Computed values

With r²SCAN, we obtain for the (10-14) surface of MgSn(BO3)2 (R-3) an ionization potential of 7.14 eV.

With r²SCAN, we obtain for the (001) BaB2C16 surface (C2/m) an ionization potential of 2.03 eV.

With r²SCAN, we obtain for the (110) Ag2InAlTe4 surface (P2221) an ionization potential of 5.47 eV.

Calculations on the (100) gamma-GeTe surface with r²SCAN+rVV10 yield an ionization potential of 4.24 eV.

Calculations on the (211) Ba2PtTiO6 surface (Fm-3m) with r²SCAN+U yield an ionization potential of 5.06 eV.

With r²SCAN, we obtain for the (100) xenotime-type ScPO4 surface an ionization potential of 7.93 eV.

Calculations on the (010) surface of Cu2CdTiSe4 (Pmn21) with r²SCAN yield an ionization potential of 5.43 eV.

Calculations on the (100) surface of PbAl2Te4 (I422) with r²SCAN+rVV10 yield an ionization potential of 5.91 eV.

Calculations on the (111) NaBi2Sb3O11 surface (Pn-3) with r²SCAN yield an ionization potential of 6.77 eV.

With r²SCAN, we obtain for the (110) FeN surface (F-43m) an ionization potential of 4.37 eV.

With r²SCAN, we obtain for the (110) CdZn2Ge3As2P4 surface (I-42d) an ionization potential of 5.39 eV.

Calculations on the (112) ZnBeS2 surface (P-4m2) with r²SCAN yield an ionization potential of 6.47 eV.

Calculations on the (100) Cd2Sn3O8 surface (C2/m) with r²SCAN yield an ionization potential of 6.53 eV.

With r²SCAN, we obtain for the (121) surface of ScTi(BO3)2 (P-1) an ionization potential of 4.27 eV.

With r²SCAN, we obtain for the (10-10) GaAl3As4 surface (P63mc) an ionization potential of 5.49 eV.

Calculations on the (30-1) LuBO3 surface (C2/c) with r²SCAN yield an ionization potential of 6.47 eV.

With r²SCAN, we obtain for the (101) MgAl3GeN5 surface (C2221) an ionization potential of 5.42 eV.

Calculations on the (0001) LiLuAl4C4 surface (P-3m1) with r²SCAN yield an ionization potential of 2.77 eV.

Calculations on the (001) Cu2PaTe3 surface (Cmcm) with r²SCAN+rVV10 yield an ionization potential of 5.10 eV.

Calculations on the (10-1) Li2SnS3 surface (C2/m) with r²SCAN+rVV10 yield an ionization potential of 6.09 eV.

With r²SCAN, we obtain for the (100) MoB2O6 surface (C2) an ionization potential of 8.02 eV.

With r²SCAN, we obtain for the (0001) YInTe2 surface (R-3m) an ionization potential of 3.92 eV.

Calculations on the (210) surface of rock-salt SnSe (Fm-3m) with r²SCAN yield an ionization potential of 4.72 eV. In the lab, SnSe (orthorhombic (GeS-type, Pnma)) shows an ionisation energy of 4.92 eV ((100) face, XPS secondary cut-off).

With r²SCAN+rVV10, we obtain for the (100) CsZnInAs2 surface (C2/m) an ionization potential of 1.80 eV.